CrB-type PrNi by r2SCAN meta-GGA => formation enthalpy -0.24 eV/atom; vs measured: formation enthalpy = -56.2 kJ/mol (298 K, high temperature calorimetry)
Pd$_{2}$In$_{3}$ (P-3m1, trigonal) by r2SCAN0 => formation enthalpy -0.72 eV/atom; vs measured: formation enthalpy = -285 kJ/mol (at 300 K, by direct drop calorimetry)
OsAl$_{2}$ (I4/mmm, tetragonal) by r2SCANh => formation enthalpy -0.72 eV/atom
AsI$_{3}$ (R-3, rhombohedral) by BLYP (remark: it relaxed far from the starting structure) => formation enthalpy -0.22 eV/atom; vs measured: formation enthalpy = -58.2 kJ/mol (D0_5, trigonal, 298 K)
defect chalcopyrite ZnIn$_{2}$Te$_{4}$ by r2SCAN+rVV10, corrected for spin-orbit coupling => formation enthalpy -0.47 eV/atom
matlockite-type SrClF (P4/nmm) by vdW-DF2 => formation enthalpy -3.62 eV/atom
NiPS$_{3}$ (C2/m, monoclinic) by BLYP (remark: it relaxed far from the starting structure) => formation enthalpy -0.21 eV/atom
C14 ZrAl$_{2}$ by revPBE => formation enthalpy -0.53 eV/atom; vs measured: formation enthalpy = -147 kJ/mol (give or take 0.024, at 298 K, from a review of thermodynamic studies)
L21 Cu$_{2}$NiSn by vdW-DF2 => formation enthalpy 0.17 eV/atom; vs measured: Cu2NiSn (alloy, Fm-3m): formation enthalpy = -56.39 kJ/mol (298 K, tin solution drop calorimetry)
Hf$_{2}$InC MAX phase by HSE06+D3 => formation enthalpy -0.87 eV/atom
YB$_{6}$ (Pm-3m, cubic) by vdW-DF-cx => formation enthalpy -0.41 eV/atom
CsMnBr$_{3}$ (P6$_{3}$/mmc, hexagonal) by r2SCAN+D4 => formation enthalpy -1.62 eV/atom
cubic Y$_{2}$O$_{3}$ by HSE06+D3 => formation enthalpy -3.82 eV/atom; vs measured: formation enthalpy = -1905.3 kJ/mol (298 K)
NaCl-type YbP by vdW-DF2 => formation enthalpy -1.22 eV/atom
Na$_{2}$CdSnS$_{4}$ (C2, monoclinic) by r2SCAN0 => formation enthalpy -1.00 eV/atom
ErPt$_{3}$ (Pm-3m, cubic) by BEEF-vdW, with its ensemble's spread => formation enthalpy -1.06 eV/atom; vs measured: formation enthalpy = -0.9701 eV/atom (powder, direct synthesis calorimetry)
szomolnokite (FeSO$_{4}$·H$_{2}$O) by r2SCAN0 => formation enthalpy -1.54 eV/atom; vs measured: formation enthalpy = -297.3 kcal/mol for FeSO4(H2O), or -1.432 eV/atom (szomolnokite)
NaCl-type SrS by DFT-LDA => formation enthalpy -2.27 eV/atom; vs measured: formation enthalpy = -472.4 kJ/mol (298 K)
Cr7C3 (Pnma) by r2SCAN+D3 => formation enthalpy 0.04 eV/atom; vs measured: formation enthalpy = -149.2 kJ/mol, or -0.1546 eV/atom (298 K, adiabatic oxygen combustion calorimetry)
rutile GeO2 (P42/mnm) by r2SCAN meta-GGA => formation enthalpy -1.81 eV/atom; vs measured: formation enthalpy = -138.6 kcal/mol (tetragonal, 298 K)
GdC$_{2}$ (I4/mmm, tetragonal) by vdW-DF2 => formation enthalpy -0.39 eV/atom; vs measured: formation enthalpy = -101.2 kJ/mol (298 K, solid-state galvanic cell)
inverse Heusler Fe$_{2}$CoSi (F-43m, cubic) by AM05 => formation enthalpy -0.42 eV/atom
alpha-BaZn$_{2}$As$_{2}$ (Pnma, orthorhombic) by r2SCAN-L => formation enthalpy -0.79 eV/atom
SrMg$_{3}$SiN$_{4}$ (I4$_{1}$/a, tetragonal) by GGA-PBE => formation enthalpy -0.97 eV/atom
palladosilicide (Pd$_{2}$Si) by rVV10 => formation enthalpy -0.58 eV/atom; vs measured: formation enthalpy = -240 kJ/mol (298 K)
D023 HfAl$_{3}$ by SCAN => formation enthalpy -0.42 eV/atom; vs measured: formation enthalpy = -148 kJ/mol, or -0.3835 eV/atom (powder, 300 K, high-temperature direct drop calorimetry)
Rb(H$_{2}$SeO$_{3}$)(HSeO$_{3}$) (P2$_{1}$2$_{1}$2$_{1}$, orthorhombic) by HSE06+D3 => formation enthalpy -1.10 eV/atom
Heusler Ru2MnSi (Fm-3m) by r2SCAN+D4 => formation enthalpy -0.59 eV/atom
Pd$_{2}$Ga (Pnma, orthorhombic) by BLYP => formation enthalpy -0.54 eV/atom; vs measured: formation enthalpy = -193 kJ/mol (give or take 0.021, by high-temperature direct synthesis calorimetry)
Ba$_{2}$InSbSe$_{5}$ (Cmc2$_{1}$, orthorhombic) by optB86b-vdW => formation enthalpy -1.23 eV/atom
Bi$_{2}$MnTe$_{4}$ (R-3m, rhombohedral) by GGA-PBEsol => formation enthalpy -0.13 eV/atom
Yb$_{2}$Ni$_{12}$P$_{7}$ (P-6, hexagonal) by HSE06+D3 => formation enthalpy -0.86 eV/atom